Calculated properties

Compound; Space group; System; Method; Volume [Å3/atom]; lab value
Ni₃Cu₃Sn₂; Pmm2, no. 25; ε_biax = +0.5% in the (001) plane; DFT-PBE; 13.7; -
HfZrS4; P-4m2; -; PET-OMAD-S (machine-learned potential); 19.9; -
LaPt₃B; P6/mmm, no. 191; ε_biax = -1.6% in the (0001) plane; MACE-MPA-0 (machine-learned potential); 17.0; -
Ga₅As₂Sb₃; R3m, no. 160; -; PET-OMat-S (machine-learned potential); 27.5; -
In₂NP; Pmn2₁, no. 31; -; DFT (LDA); 19.2; -
PbFe₂HfO₆; R3, no. 146; -; PET-OMat-S (machine-learned potential); 12.5; -
alpha-nickel monosulfide; P6₃/mmc, no. 194; ε_biax = +2.4% in the (11-20) plane; PET-OMat-S (machine-learned potential); 13.6; unstrained NiS (P63/mmc): volume 13.60 Å³/atom (diffraction)
Au₃CuSn₄; C2/m, no. 12; -; DFT-r2SCAN; 21.9; -
ZrMoSi₄; P2, no. 3; ε_[001] = +1.6%, uniaxial; DFT (LDA); 14.5; -
Ta₄Ti₃C₇; Cm, no. 8; ε_biax = -1% in the (001) plane; DFT-PBEsol; 10.4; -
KLaSn2O6; P4/mmm; +2.4% biaxial strain in the (001) plane; DFT-PBEsol; 13.8; -
rutile stannic oxide; -; ε_biax = +2% in the (001) plane; DFT-PBEsol; 12.5; unstrained SnO2 (P42/mnm): volume 11.91 Å³/atom (diffraction)
TaSn; P-6m2, no. 187; -; PET-OMAD-S (machine-learned potential); 27.8; -
Hg₂AuBi; F-43m, no. 216; -; DFT-PBE; 24.7; -
Ga₂AlAs₃; Imm2, no. 44; -; PBEsol+D3(BJ); 22.1; -
Ba₂NbSnO₆; P4/mmm, no. 123; ε_biax = +1.6% in the (110) plane; DFT-PBE; 15.2; -